DFT results

H$_{8}$NaNi$_{4}$ (C2/m) / DFT-r2SCAN / average volume per atom 9.4 Å^3/atom
CoLiSnTi (F$\bar{4}$3m) / DFT-r2SCAN / average volume per atom 13.9 Å^3/atom
ThSe (thorium monoselenide) (Fm$\bar{3}$m) / DFT-PBEsol / average volume per atom 25.3 Å^3/atom [lab value: volume 25.19 Å³/atom (diffraction)]
SrPdSb (Pnma) / r²SCAN+rVV10 / average volume per atom 24.6 Å^3/atom